Relaxed structures from a DFT study of interstitial Au in SrBi2Ta2O9 (Cmc21)

They can include metastable forms and reference structures, such as a clean host or a free molecule. Learned potentials proposed many of the starting structures, and made any amorphous part.

A periodic cell (AuBi16O72Sr8Ta16, charge +4, atomic moments summing to 0.9 μB), relaxed in r2SCAN with forces of up to 0.13 eV/Å left:
113
Lattice="0 0 -11.1166 0 11.1055 -5.5583 12.5713 -2.7764 0" pbc="T T T"
O 10.442 8.358 -15.458
O 1.772 8.356 -15.423
O 6.311 8.387 -15.133
O 12.567 3.958 -14.074
Ta 10.451 4.11 -14.056
O 8.597 4.462 -14.111
O 3.966 7.297 -14.063
Sr 0.051 9.719 -14.057
Ta 2.098 6.959 -13.992
Bi 7.476 6.861 -13.624
Bi 4.95 9.51 -13.64
Bi 4.993 4.04 -13.475
O 10.483 2.697 -12.716
O 2.078 5.485 -12.711
O 10.443 8.268 -12.677
O 1.665 2.722 -12.635
O 10.814 5.483 -12.632
O 1.696 8.311 -12.619
O 6.274 8.288 -12.416
O 6.306 2.708 -12.332
O 6.288 5.52 -12.272
O 3.949 3.781 -11.35
O 8.602 1.005 -11.316
Ta 10.648 6.842 -11.33
O 12.546 7.201 -11.252
O 4.012 9.344 -11.347
Sr 0.027 1.378 -11.155
Ta 10.442 1.415 -11.178
O 12.555 1.611 -11.241
Ta 2.086 4.141 -11.22
Sr 0.049 6.884 -11.219
Ta 2.191 9.694 -11.218
O 8.605 6.672 -11.078
Bi 7.567 -1.18 -10.774
Bi 4.955 1.548 -10.814
Bi 5.092 7.087 -10.808
Bi 7.52 4.354 -10.746
O 2.151 0.033 -9.927
O 1.725 2.795 -9.852
O 10.381 2.854 -9.916
O 2.124 5.598 -9.931
O 10.893 5.552 -9.866
O 10.438 8.288 -9.858
O 1.72 8.361 -9.864
O 10.835 0.029 -9.836
Au 8.446 8.166 -9.716
O 6.244 0.112 -9.649
O 6.248 2.867 -9.59
O 6.434 8.372 -9.644
O 6.26 5.609 -9.481
O 3.953 1.782 -8.563
Ta 10.432 -1.375 -8.453
O 8.585 -1.03 -8.535
O 0.007 1.144 -8.514
O 0.001 6.696 -8.529
Ta 2.143 6.956 -8.457
O 3.983 7.317 -8.547
Ta 2.096 1.387 -8.442
Sr 0.019 4.156 -8.447
Ta 10.542 4.198 -8.433
O 8.619 4.575 -8.43
Sr 0.047 9.716 -8.433
Bi 7.429 1.416 -8.21
Bi 4.876 3.937 -7.967
Bi 5.074 9.463 -7.962
Bi 7.496 6.447 -7.714
O 10.517 2.711 -7.166
O 2.1 5.492 -7.151
O 2.102 -0.07 -7.138
O 10.854 -0.063 -7.054
O 1.72 2.737 -7.068
O 10.908 5.527 -7.068
O 1.705 8.286 -7.08
O 10.565 8.286 -7.107
O 6.119 0.065 -6.988
O 6.235 2.692 -6.819
O 6.331 8.139 -6.785
O 6.123 5.354 -6.605
O 8.585 1.129 -5.85
O 3.995 9.345 -5.874
O 3.942 3.785 -5.759
O 8.637 6.522 -5.821
Sr 0.035 1.405 -5.691
Ta 10.497 1.368 -5.714
O 12.554 1.584 -5.699
Ta 2.091 4.161 -5.663
Sr 0.035 6.926 -5.654
Ta 10.54 6.932 -5.657
Ta 2.137 9.698 -5.69
O 0.014 9.927 -5.669
Bi 7.486 -0.768 -5.624
Bi 4.929 1.621 -5.215
Bi 4.993 7.055 -5.17
Bi 7.531 4.217 -5.077
O 2.136 0.048 -4.364
O 10.456 2.819 -4.396
O 2.098 5.605 -4.36
O 10.766 0.019 -4.286
O 1.72 2.798 -4.287
O 10.839 5.574 -4.283
O 6.286 0.167 -4.122
O 6.242 2.862 -3.96
O 6.275 5.653 -3.941
O 12.544 -1.634 -3.027
O 8.625 -1.317 -2.961
Ta 2.153 1.415 -2.887
O 3.976 1.784 -2.932
Sr 0.029 4.208 -2.876
Ta 10.627 -1.317 -2.803
Bi 7.467 1.265 -2.427
O 2.064 -0.056 -1.602
O 10.865 -0.017 -1.484
O 6.259 -0.106 -1.272

A periodic cell (AuBi16O72Sr8Ta16, charge +2, atomic moments summing to 0.9 μB), relaxed in r2SCAN:
113
Lattice="0 0 -11.1166 0 11.1055 -5.5583 12.5713 -2.7764 0" pbc="T T T"
O 10.471 8.378 -15.475
O 1.737 8.357 -15.412
O 6.295 8.4 -15.126
O 8.624 4.496 -14.107
O 0.014 6.694 -14.075
O 3.956 7.31 -14.077
Ta 10.471 4.128 -14.042
Ta 2.094 6.949 -13.995
Sr 0.05 9.73 -14.037
Bi 7.491 6.84 -13.596
Bi 4.945 9.501 -13.613
Bi 5 4.042 -13.486
O 10.483 2.689 -12.728
O 2.105 5.471 -12.719
O 10.453 8.252 -12.701
O 1.698 2.719 -12.617
O 10.892 5.476 -12.633
O 1.711 8.288 -12.618
O 6.268 8.27 -12.403
O 6.283 2.689 -12.341
O 6.281 5.504 -12.297
O 3.992 9.35 -11.355
O 8.61 1.015 -11.327
O 3.955 3.775 -11.319
O 0.001 4.387 -11.266
O 8.654 6.533 -11.261
Ta 10.634 6.852 -11.314
O 0.015 9.941 -11.319
Sr 0.019 1.378 -11.166
Ta 10.449 1.398 -11.198
Ta 2.094 4.143 -11.216
Sr 0.044 6.888 -11.205
Ta 2.165 9.696 -11.222
Bi 7.524 -1.219 -10.791
Bi 4.956 1.552 -10.811
Bi 5.062 7.084 -10.77
Bi 7.525 4.359 -10.743
O 2.122 0.045 -9.932
O 10.447 2.844 -9.935
O 2.124 5.611 -9.938
O 10.895 5.566 -9.852
O 10.612 8.332 -9.91
O 1.72 8.369 -9.853
O 10.845 0.034 -9.832
O 1.706 2.807 -9.843
Au 8.471 8.107 -9.783
O 6.241 0.103 -9.648
O 6.25 2.837 -9.574
O 6.334 8.428 -9.637
O 6.247 5.593 -9.516
O 3.942 1.79 -8.576
O 8.59 -1.041 -8.531
O 0.007 1.149 -8.5
O 8.616 4.479 -8.492
O 0.012 6.699 -8.519
O 3.969 7.31 -8.526
Ta 10.43 -1.373 -8.45
Ta 2.094 1.395 -8.44
Sr 0.004 4.163 -8.437
Ta 10.495 4.181 -8.437
Ta 2.116 6.954 -8.448
Sr 0.021 9.722 -8.422
Bi 7.421 1.386 -8.19
Bi 4.933 3.981 -7.991
Bi 5.049 9.466 -7.978
Bi 7.535 6.541 -7.699
O 2.125 -0.075 -7.155
O 10.521 2.698 -7.169
O 2.103 5.48 -7.161
O 1.712 2.729 -7.059
O 10.865 5.514 -7.062
O 1.701 8.281 -7.067
O 10.488 8.259 -7.136
O 10.851 -0.064 -7.045
O 6.107 0.065 -6.968
O 6.25 2.709 -6.817
O 6.299 8.195 -6.743
O 6.142 5.383 -6.621
O 8.594 1.112 -5.791
O 3.939 3.793 -5.759
O 3.971 9.335 -5.813
Sr 0.019 1.387 -5.669
Ta 10.486 1.366 -5.694
O 12.566 1.602 -5.712
Ta 2.085 4.159 -5.663
O 8.633 6.524 -5.692
Sr 0.019 6.923 -5.66
Ta 2.121 9.698 -5.679
O 0.007 9.941 -5.712
Ta 10.506 6.924 -5.644
Bi 7.435 -0.801 -5.545
Bi 4.916 1.653 -5.211
Bi 4.989 7.08 -5.181
Bi 7.524 4.259 -5.095
O 2.108 0.053 -4.375
O 10.469 2.836 -4.399
O 2.113 5.61 -4.374
O 10.836 0.036 -4.28
O 1.71 2.801 -4.287
O 10.892 5.579 -4.274
O 6.236 0.19 -4.079
O 6.236 2.89 -3.974
O 6.262 5.652 -3.941
O 8.648 -1.131 -2.987
O 3.958 1.792 -2.968
O -0.001 1.16 -2.949
Ta 2.127 1.405 -2.881
Sr 0.026 4.181 -2.868
Ta 10.569 -1.337 -2.822
Bi 7.48 1.239 -2.427
O 2.103 -0.073 -1.607
O 10.88 -0.038 -1.481
O 6.262 -0.114 -1.27
